Q: What does PBE+D3(BJ) give for Sn2S3Se (P3m1) (-1% biaxial strain in the (0001) plane)?
A: The strain energy E_s is 2.263 meV per atom and the average in-plane stress (tensile positive) is -1.460 GPa.

Q: What does GFN1-xTB (tight binding) give for cubic NiSi2 (No. 225) ((001) plane strained biaxially by -1.2%) (remark: without LO-TO splitting)?
A: The highest optical phonon frequency at Γ is 202 cm^-1.

Task: estimate the GGA-PBEsol result for CoFe (Pm-3m) (remark: doubtful: the cells may differ in a second way, such as a distortion that only some of them made, so their differences needn't come from the stated change).
Answer: V/N 10.9 Å3/atom
Measurements on it find a volume of 11.66 Å³/atom (diffraction).

Task: estimate the GGA-PBEsol result for TlReS4 (I41/amd).
Answer: calculated smallest direct gap 1.068 eV

Task: estimate the r²SCAN result for Y2InGaO6 (R3).
Answer: a 5.515 angstrom, length of lattice vector c 14.62 angstrom, crystal density 5.930 g/cm³ and avg. NN distance r_NN 2.080 angstrom

Q: What does GLLB-SC give for trigonal ZnCdSeTe (No. 156)?
A: The calculated smallest direct gap is 1.497 eV.

Q: What does PET-OMAD-S (machine-learned potential) give for PbCdSSe (R3m) (+2% biaxial strain in the (11-20) plane)?
A: The V/N is 24.3 Å3/atom.

Q: What does GGA-PBE give for trigonal K2PdC2 (No. 164) ((10-10) plane strained biaxially by -2.25%) (remark: doubtful)?
A: The m_h* (harmonic average over directions) is 0.674 m₀.

Q: What does SCAN give for rhombohedral TiWCN (No. 160) (in the TiNbCN lattice)?
A: The calculated energy band gap is 0.00 eV.

Task: estimate the PBE0@PBE result for trigonal ZnSiN2 (No. 156) (external pressure of 5 GPa).
Answer: calculated smallest direct gap 3.138 eV

Task: estimate the GGA-PBEsol result for MgCdZnO3 (P3m1).
Answer: crystal density 5.232 g/cm³, avg. NN distance r_NN 1.999 angstrom, a 3.318 angstrom, length of lattice vector c 8.325 angstrom and ⟨d⟩ from the O site to its 4 NNs 2.054 angstrom

Q: What does GGA-PBE give for rhombohedral LiNbS3 (No. 161)?
A: The m_h* (harmonic average over directions) is 0.778 m₀.

Q: What does PBE0@PBE give for rhombohedral ordered Ge0.5Si0.5C (No. 160) ((11-20) plane strained biaxially by +1%)?
A: The calculated energy band gap is 2.80 eV.

Task: estimate the PET-OMat-S (machine-learned potential) result for trigonal Ru2PtNi (No. 156).
Answer: V/N 13.6 Å3/atom

Task: estimate the LDA result for rock-salt VN (Fm-3m).
Answer: formation energy per atom -1.48 eV per atom
When it is measured, the formation enthalpy is -217.1 kJ/mol (cubic, 298 K).

Task: estimate the r²SCAN result for a sheet of GeBi2Se2Te2 (remark: doubtful).
Answer: ionization potential (IP) 5.36 eV

Task: estimate the LDA result for w-BN (No. 186) ((0001) plane strained biaxially by +1%).
Answer: strain energy E_s 3.956 meV per atom and average in-plane stress (tensile positive) 10.76 GPa

Task: estimate the GGA-PBE result for trigonal ordered Sn0.25Ge0.625Si0.125 (No. 156) (shear strain of +1.2% between the [0001] and [11-20] directions).
Answer: D(E) averaged from about 0.2 eV below to about 0.2 eV above E_F 0.086 states/eV per atom

Q: What does r²SCAN give for rhombohedral AsI3 (No. 148) (external pressure of 1 GPa)?
A: The electron band mass is 0.50 m₀.

Q: What does GGA-PBEsol give for tetragonal CeRhCd2In3 (No. 115)?
A: The V/N is 22.5 Å3/atom.

Q: What does GGA-PBE give for monoclinic Sn2Si4C5Ge (No. 6) (+0.5% [100] uniaxial strain)?
A: The V/N is 13.9 Å3/atom.

Q: What does LDA give for trigonal Zn4Ta2O9 (No. 165) ((0001) plane strained biaxially by -1%)?
A: The m_h* (harmonic average over directions) is 1.452 m₀, the strain energy E_s is 2.536 meV per atom and the average in-plane stress (tensile positive) is -3.647 GPa.

Task: estimate the GGA-PBE result for trigonal CuFeSe2 (No. 156) ((0001) plane strained biaxially by -0.75%).
Answer: V/N 21.4 Å3/atom
Experimentally, unstrained CuFeSe2 (P-42c) has a volume of 21.12 Å³/atom (diffraction).

Task: estimate the LDA result for trigonal ordered CdSe0.5Te0.5 (No. 156).
Answer: V/N 29.7 Å3/atom